compound; space group; system; theory; remark; result; lab value
Cu3Ti-type Cu3Sn; -; -0.75% (001) biaxial strain; LDA; -; average volume per atom 13.4 Å^3/atom; unstrained Cu3Sn (Pmmn): volume = 14.05 Å³/atom (diffraction)
tetragonal Pb2ZrTiO6; P4mm; -; HSE06; -; calculated smallest valence-to-conduction band gap at the same k-point 3.449 eV; -
trigonal HfZrSnS6; P3m1; -; HSE06@PBE; -; calculated Eg 1.75 eV; -
orthorhombic AuScSn2O6; Pmm2; -; PBE; -; CBM effective mass 0.26 m_0; -
B2NP; P-6m2; -; LDA; -; average volume per atom 11.7 Å^3/atom; -
cubic BaSrCrBiSe6; F-43m; -; SevenNet-l3i5 (machine-learned potential); -; formation energy -0.83 eV atom⁻¹; -
trigonal MgZn2S3; P3m1; -; PBEsol; -; calculated smallest valence-to-conduction band gap at the same k-point 2.258 eV; -
rhombohedral GeSi4; R-3m; -; HSE06; -; calculated Eg 1.18 eV; Si0.8Ge0.2 (alloy, amorphous): optical gap = 1.62 eV (film, hydrogenated (a-Si1-xGex:H), glow discharge)
SnSiC2; P63mc; +1.5% uniaxial strain along [11-20]; PBEsol; -; average volume per atom 13.2 Å^3/atom; -
hexagonal Ru9Rh; P-6m2; -1.2% (0001) biaxial strain; r²SCAN; -; "D(E) averaged from about 0.2 eV below to about 0.2 eV above EF 0.800 states/eV per atom; strain energy 8.562 meV/atom; avg. in-plane stress (+ = tension) -8.874 GPa"; -
anatase-type SnO2; -; -; PBE; -; static dielectric constant ε0 10.0; SnO2 (P42/mnm): static permittivity = 9 (ceramic)
trigonal HfTe2; P-3m1; under uniaxial strain of -1.5% in the [1-100] direction; PBE+D3(BJ); -; "D(E) averaged from about 0.2 eV below to about 0.2 eV above EF 0.305 states/eV per atom; mean Fermi velocity ⟨vF⟩ 5.289 10⁵ m/s; strain energy 1.480 meV/atom; σ (uniaxial, tension positive) -1.088 GPa"; -
orthorhombic GaAlNP; Pmc2_1; +1.5% (001) biaxial strain; SevenNet-l3i5 (machine-learned potential); -; "strain energy 2.899 meV/atom; avg. in-plane stress (+ = tension) 1.976 GPa"; -
anhydrite (CaSO4); Cmcm; -2.4% biaxial strain in the (001) plane; r²SCAN; -; "reciprocal of the direction-averaged inverse hole effective mass 3.137 m_0; strain energy 10.00 meV/atom; avg. in-plane stress (+ = tension) -5.104 GPa"; -
orthorhombic Hf3MoN2; Imm2; -; PBEsol; doubtful: it includes the strain energy of another functional's geometry; formation energy -1.14 eV atom⁻¹; -
tetragonal FeCu; P4/mmm; -; EAM (force field); "doubtful: it relaxed to a cell whose proportions differ from the given one's by over 8%; without LO-TO splitting"; highest optical phonon frequency at Γ 277 cm^-1; -
NbOBrI; -; sheet, +1.5% biaxial strain in its plane; PBEsol; -; "strain energy 3.979 meV/atom; mean in-plane stress (σxx + σyy)/2 (negative in compression) 1.223 N/m"; -
ZnGeN2; P3m1; +0.8% biaxial strain in the (10-10) plane; PBE; -; calculated Eg 0.00 eV; unstrained ZnGeN2 (Pna21): band gap = 3.2 eV (powder, diffuse reflectance at room temperature)
orthorhombic SiGe; Imm2; -0.5% (010) biaxial strain; PET-OMAD-S (machine-learned potential); -; average volume per atom 21.1 Å^3/atom; -
monoclinic GaAl3N4; Pm; +2.4% shear deformation between [100] and [010]; PBEsol; -; CBM effective mass 0.27 m_0; -
rhombohedral Sb2Se2Te; R-3m; -2% (0001) biaxial strain; PBE+D3(BJ); without LO-TO splitting; highest optical phonon frequency at Γ 202 cm^-1; -
B2 CoTi; -; -; PBE; -; "D(E) averaged from about 0.2 eV below to about 0.2 eV above EF 0.859 states/eV per atom; mean Fermi velocity ⟨vF⟩ 3.541 10⁵ m/s; DOS spin polarization near EF 48.46 %; largest atomic spin magnetic moment 1.015 μB"; -
orthorhombic Fe4Co; Fmmm; under uniaxial strain of +2% in the [010] direction; PBE; -; "longest Co–X distance (X = first-shell neighbor) 2.486 Å; average strain perpendicular to the loading direction -0.516 %"; -
orthorhombic TaNbAsP; Imm2; -1% (001) biaxial strain; PBE; -; "D(E) averaged from about 0.2 eV below to about 0.2 eV above EF 0.166 states/eV per atom; strain energy 3.728 meV/atom; avg. in-plane stress (+ = tension) -3.437 GPa"; -
rhombohedral Cd2AlIn3O8; R-3m; +3.6% (0001) biaxial strain; PBE; -; out-of-plane strain ε⊥ for the (0001) orientation -2.771 %; -
orthorhombic TbFe2SiC; Cmcm; -; PBE; -; "a-axis length 3.766 Å; b lattice parameter 10.41 Å; unit cell dimension c 6.768 Å"; -
monoclinic Sr2Ga3Al5; P2; at 2 gigapascals; PBE+D3(BJ); -; average volume per atom 20.5 Å^3/atom; -
Mo2Te3S; -; freestanding sheet; HSE06@PBE; -; calculated Eg 1.63 eV; -
monoclinic Ba3CuVO6; C2/c; -; PBE+U; -; calculated k-mesh bandgap (can be wider than the actual bandgap, values under 0.1 eV given as 0) 0.69 eV; -
cubic NbN; Fm-3m; -; PBEsol; -; "C44 79.94 GPa; Poisson's ratio νH in the Hill approximation 0.321; longitudinal wave velocity of the polycrystalline aggregate 7.828 km s⁻¹; aggregate shear-wave velocity VS 4.023 km s⁻¹; elastic Debye temperature θD 612.7 K"; "C44 = 117 GPa (295 K, neutron scattering), Poisson's ratio = 0.26 (sound velocity), Debye temperature = 363 K (calorimetric, heat capacity); NbN (hexagonal epsilon-NbN, P63/mmc): longitudinal speed of sound = 8.77 km/s (ceramic, 300 K, ultrasonic interferometry), transverse speed of sound = 4.91 km/s (ceramic, 300 K, ultrasonic interferometry)"
monoclinic Sn5Si6; C2/c; at 6 gigapascals; PET-OMat-S (machine-learned potential); -; average volume per atom 20.5 Å^3/atom; -
cubic Mg3CdO4; Pm-3m; -1.5% (111) biaxial strain; AM05; doubtful; reciprocal of the direction-averaged inverse hole effective mass 0.714 m_0; -